Calculated properties

compound & space group & case & method & remark & result & lab value \\
\hline
Fe4Co3Pd & Im-3m & neutral antisite Co on the Pd sublattice, 32-atom simulation cell & optB86b-vdW & - & N(E) within ~0.4 eV of E_F 0.927 states/eV per atom; spin polarization near the Fermi level -65.01 %; net spin magnetic moment per cell 66.77 μ_B; maximum site-projected spin moment 2.692 μ_B & - \\
ilmenite AgBiO3 & - & - & SevenNet-l3i5 (machine-learned potential) & - & cell volume per atom 15.4 Å^3/atom & volume = 14.81 Å³/atom (diffraction) \\
CaLaSn & P63/mmc & - & DFT-PBE & - & N(E) within ~0.4 eV of E_F 0.759 states/eV per atom & - \\
CoAuC2Se2 & Pc & (010) surface, film thickness 16.9 Å & r2SCAN+rVV10 & doubtful & work function 5.04 eV & - \\
LiAg2 & P-3m1 & Ga atom occupying a Li lattice site, on 1 of 9 sublattice sites & PBE+D4 & doubtful: it includes the strain energy of another functional's geometry & substitutional energy -0.35 eV & - \\
Pt3Hg & Pm-3m & - & PET-OMAD-S (machine-learned potential) & - & cell volume per atom 16.0 Å^3/atom & - \\
CrTiHfN3 & I4mm & (110) surface, 6.5 Å film & DFT (LDA) & - & N(E) within ~0.2 eV of E_F 0.284 states/eV per atom; spin polarization near the Fermi level 1.55 %; maximum site-projected spin moment 2.705 μ_B & - \\
NiMg & Pm-3m & (110) surface, film thickness 10.6 Å & r2SCAN+rVV10 & - & N(E) within ~0.2 eV of E_F 0.492 states/eV per atom & - \\
NbWSe4 & C2/m & 2D slab, layer number N = 1 & DFT-PBE & doubtful: it includes the strain energy of another functional's geometry & formation energy per atom -0.69 eV atom⁻¹ & - \\
Re2C & P63/mmc & Fe substituting for Re, 1 in 16 & MACE-MPA-0 (machine-learned potential) & - & substitutional energy 0.74 eV & - \\
MnFeSeTe & Pmm2 & 2D slab, layer number N = 1 & DFT (LDA) & - & magnetic moment 0.92 μ_B/atom & - \\
ScInAlN3 & P3m1 & neutral Sc-on-Al antisite, under -1.5% of biaxial strain in the (0001) plane, 24-atom cell, from the pure elements & PET-MAD-S 1.6+D3(BJ) (machine-learned potential) & - & defect formation enthalpy ΔH_f -1.33 eV & - \\
ilmenite LiNbO3 & - & neutral missing Li atom, 40-site supercell, all Δμ = 0 relative to the elemental phases & MACE-MPA-0 (machine-learned potential) & - & defect formation enthalpy ΔH_f 3.72 eV & - \\
α-MoSi2 & I4/mmm & (100) surface, film thickness 4.8 Å & DFT-PBEsol & - & work function 4.82 eV & MoSi2 (I4/mmm): work function = 4.5 eV (approximate mid-value of reported values) \\
YNi2P2 & I4/mmm & (100) surface, film thickness 5.7 Å & PET-OMat-S (machine-learned potential) & - & surface energy 1.40 J/m2 & - \\
InGaAlAs3 & P3m1 & (11-20) surface, film thickness 8.3 Å & DFT-PBE & - & theoretical minimum direct energy gap 1.201 eV & - \\
RuIrBr6 & P-31m & neutral Ir interstitial, 24-atom cell, from the pure elements & r2SCAN+D3(BJ) & - & defect formation enthalpy ΔH_f 3.30 eV & - \\
ZnCd4SSe2Te2 & Cm & - & PET-OMat-S (machine-learned potential) & - & bulk modulus 43 GPa & - \\
rock-salt PbSe & - & neutral missing Pb atom, 32-atom simulation cell & DFT-PBEsol & - & maximum site-projected spin moment 0.000 μ_B & - \\
Ag3Zn & - & (111) film, about 9 Å thick, with Sn for the outermost Ag & WC & - & work function 3.72 eV & - \\
GeSi2N4 & Cc & neutral Ge vacancy, 28-atom cell, from the pure elements & DFT (LDA) & doubtful: it includes the strain energy of another functional's geometry & defect formation enthalpy ΔH_f 8.72 eV & - \\
wurtzite MgO & - & (10-10) surface, film thickness 14.3 Å & MS2 & - & conduction band minimum below the vacuum level 2.32 eV & MgO (Fm-3m): electron affinity = 1 eV \\
CdHgS2 & P3m1 & (11-20) surface, film thickness 8.4 Å & DFT-PBE & - & surface energy 0.23 J/m2 & - \\
Co3RhAg2Cu2 & P1 & - & MACE-MPA-0 (machine-learned potential) & - & formation energy per atom 0.25 eV atom⁻¹ & - \\